Calculated properties

Nb (columbium) (Im-3m), P = 8 GPa
functional: PET-OMAD-S (machine-learned potential)
V/N: 16.7 Å³/atom
observed: Nb (Im-3m) at ambient pressure: volume 18.56 Å³/atom (diffraction)

Ti2AlN MAX phase, P = 15 GPa
functional: PW91
V/N: 12.3 Å³/atom

Al2PSb (R-3m)
functional: DFT-r2SCAN
V/N: 19.6 Å³/atom

Ag (metallic silver) (Fm-3m)
functional: PET-MAD-S 1.6 (machine-learned potential)
V/N: 17.5 Å³/atom
observed: volume 17.06 Å³/atom (diffraction)

KTaO3 (potassium tantalum oxide) (Pm-3m)
functional: PET-OMAD-S (machine-learned potential)
V/N: 12.7 Å³/atom
observed: volume 12.69 Å³/atom (298 K, diffraction)

RhCuAl2 (P3m1)
functional: PET-MAD-S 1.6 (machine-learned potential)
V/N: 14.0 Å³/atom

InScN2 (P3m1)
functional: PET-OMAD-S (machine-learned potential)
V/N: 14.8 Å³/atom

InGaN2 (P-4m2)
functional: PET-OMAD-S (machine-learned potential)
V/N: 13.3 Å³/atom